Calculated properties

At the GGA-PBE level, TaCu₃Se₂S₂ (No. 35) (biaxial ε∥ = -1%, (001) plane) shows a volume of 22 Å3/atom. At the revTPSS level, ordered Ge₀.₅Si₀.₅O₂ (No. 9) ((100) plane strained biaxially by +2%, remaining dimensions unchanged) (remark: doubtful) shows a harmonic mean of the directional hole effective masses of 5.308 m0. According to r²SCAN+D3(BJ), SnF₄ (No. 139) (biaxial ε∥ = -1.6%, (001) plane) (remark: doubtful) has a harmonic mean of the directional hole effective masses of 2.926 m0. At the GGA-PBE level, ordered TiGa₀.₅Al₀.₅ (No. 65) (+1.5% strain along the [010] axis, no transverse cell relaxation) shows a DOS near EF (about ±0.2 eV) of 0.866 states/eV per atom, a ⟨vF⟩ of 3.204 10⁵ m/s, a strain-induced change in total energy of 1.371 meV per atom and a longitudinal stress in uniaxial tension (+) or compression (−) of 2.567 GPa. According to MACE-MPA-0 (machine-learned potential), Li2ZnO4 (I41/amd) (remark: doubtful) has a lowest zone-center optical phonon frequency (negative if imaginary) of -95.73 1/cm. According to r²SCAN+D3(BJ)-ATM, Mo4Se4TeS3 (Cm) has a calculated Eg^dir of 1.220 eV. According to GGA-PBE, SnHgBa₄S₆ (No. 164) has a ΔEf of -1.4 eV per atom. At the GGA-PBEsol level, Ti₃WSi₄ (No. 25) (-0.5% axial strain in the [001] direction) shows a strain-induced change in total energy of 0.031 meV per atom and a longitudinal stress in uniaxial tension (+) or compression (−) of -0.368 GPa. According to rev-vdW-DF2, ordered MoS₁.₂₅Se₀.₂₅Te₀.₅ (No. 8) (biaxial ε∥ = +0.75%, (100) plane) has a volume of 20 Å3/atom. At the r²SCAN+rVV10 level, ordered In₀.₂₅Ga₀.₇₅Se₀.₇₅S₀.₂₅ (No. 156) shows a harmonic mean of the directional hole effective masses of 0.317 m0, a G_VRH of 19.25 GPa, a VRH-averaged elastic modulus E of 47.97 GPa, an elastic modulus C11 of 96.49 GPa and an elastic modulus C12 of 27.99 GPa. At the GGA-PBEsol level, Ta₂CuAgS₆ (No. 65) (remark: doubtful: the average over energy may be far from the value at the Fermi level itself, and can even change the other way) shows a DOS near EF (about ±0.2 eV) of 0.207 states/eV per atom. At the GGA-PBEsol level, TiBaS₃ (No. 194) shows a volume of 22 Å3/atom. Measurements on TiBaS3 (P63/mmc) find a volume of 22.92 Å³/atom (diffraction). At the GGA-PBE level, Ti4NbN5 (I4/m) (+3% biaxial strain in the (001) plane) shows a DOS near EF (about ±0.2 eV) of 0.431 states/eV per atom, a strain-induced change in total energy of 30.89 meV per atom and a mean biaxial stress (tension positive) of 15.48 GPa. At the HSE06 level, MoZrCrN3 (P3m1) (remark: not the ground state) shows a net spin moment of 0.0 Bohr magnetons per atom. At the GGA-PBEsol level, RuCo3N (C2) (remark: doubtful: it includes the strain energy of another functional's geometry) shows a ΔEf of 0.3 eV per atom. According to GGA-PBE, RuSrNO₂ (No. 123) has a ΔEf of -1.2 eV per atom. At the PBE+U level, VKO₃ (No. 57) shows a ΔEf of -2.4 eV per atom. Experimentally, VKO3 (Pbcm) has a formation enthalpy of -1170 kJ/mol, or -2.425 eV/atom (orthorhombic). According to PBE+D3(BJ), In₆Te₂Se₃S (No. 8) has a volume of 31 Å3/atom. At the GGA-PBE level, Al3PAs2 (Imm2) (remark: without LO-TO splitting) shows a highest Γ-point phonon frequency of 408 1/cm. According to HSE03, ordered Sn₀.₂₅Si₀.₇₅ (No. 160) has a calculated Eg^dir of 0.707 eV. At the SevenNet-0 (machine-learned potential) level, alpha-PbO2-type TiO₂ (-2% axial strain in the [010] direction) shows a strain-induced change in total energy of 2.209 meV per atom and a longitudinal stress in uniaxial tension (+) or compression (−) of -3.397 GPa. According to GGA-PBEsol, wurtzite InSb (Cmc2₁ starting structure) has a calculated energy band gap of 0.0 eV. In the lab, InSb (F-43m) shows a band gap of 0.16 eV. According to GGA-PBEsol, GaCuO₂ (No. 160) (biaxial ε∥ = +1.5%, (0001) plane) has a lattice parameter a of 3.296 angstrom, a c of 15.34 angstrom, a calculated density of 5.704 g cm⁻³, an average distance from each atom to its closest neighbor of 1.910 angstrom, a minimum distance from Cu to its nearest neighbors of 1.962 angstrom and a distance from copper to the furthest atom in its first coordination sphere of 1.962 angstrom. In the lab, unstrained GaCuO2 (R-3m) shows a density of 6.034 g/cm³ (X-ray). According to GGA-PBEsol, Nb2Ru3Co3 (P-4m2) has a lattice parameter a of 3.741 angstrom, a c of 7.408 angstrom, a calculated density of 10.66 g cm⁻³, an average distance from each atom to its closest neighbor of 2.611 angstrom, a minimum distance from Nb to its nearest neighbors of 2.600 angstrom and a distance from niobium to the furthest atom in its first coordination sphere of 2.666 angstrom.